{"formula": "rhombohedral SrIn6", "sg": "R-3m, no. 166", "xc": "r2SCAN", "cell volume per atom [Å³ per atom]": 28.6}
{"formula": "Cs2K8U5O20", "sg": "Pmmn", "xc": "r2SCAN+rVV10", "cell volume per atom [Å³ per atom]": 18.1}
{"formula": "wurtzite GaN", "xc": "r2SCAN", "cell volume per atom [Å³ per atom]": 11.4, "measured": "volume 11.52 Å³/atom (diffraction)"}
{"formula": "Ca3YS4", "sg": "I4/mmm", "xc": "PBEsol", "cell volume per atom [Å³ per atom]": 21.6}
{"formula": "tetragonal LuSc2Ru", "sg": "I-42m, no. 121", "xc": "r2SCAN", "cell volume per atom [Å³ per atom]": 21.8}
{"formula": "orthorhombic AgHg", "sg": "Pnma, no. 62", "xc": "r2SCAN", "cell volume per atom [Å³ per atom]": 19.8}
{"formula": "trigonal La3InAl2H18", "sg": "P-3, no. 147", "xc": "r2SCAN", "cell volume per atom [Å³ per atom]": 10.0}
{"formula": "orthorhombic CsRbPdC2", "sg": "Pmn2_1, no. 31", "xc": "r2SCAN+rVV10", "cell volume per atom [Å³ per atom]": 27.3}